wurtzite InN in P63mc, -3.6% biaxial strain in the (11-20) plane, other dimensions held | WC | energy relative to the unstrained cell: 42.10 meV/atom | mean in-plane stress, positive in tension: -12.62 GPa
InGa3N3As in P3m1, trigonal | PET-OMat-S (machine-learned potential) (remark: without LO-TO splitting) | top optical phonon: 584 cm-1
HfNb2TiSi8 in Cm | PBE | density of states within about 0.4 eV of the Fermi level: 0.405 states/eV per atom
zirconium(IV) sulfide in I4_1/amd, tetragonal | LDA | energy of formation: -1.7 eV/atom; vs measured: ZrS2 (P-3m1): formation enthalpy -573 kJ/mol (powder, assessed value from the OECD NEA thermochemical review)
Ti3W9Al4 in C2 | EAM (force field) | bulk modulus: 236 GPa
strontium titanium oxide in P4/mbm, tetragonal | r2SCAN0 | calculated smallest direct gap: 4.518 eV; vs measured: SrTiO3 (cubic perovskite): smallest direct gap 3.75 eV (Γ-Γ)
tantalum tungsten arsenide (TaWAs2) in Pmm2, orthorhombic, -1.5% uniaxial strain along [001], other dimensions held | r2SCAN | density of states within about 0.2 eV of the Fermi level: 0.366 states/eV per atom | mean Fermi velocity: 4.780 10⁵ m/s
KEuPd5Cu5 in Cmm2 | RPBE+U | largest spin moment on one atom: 6.701 μB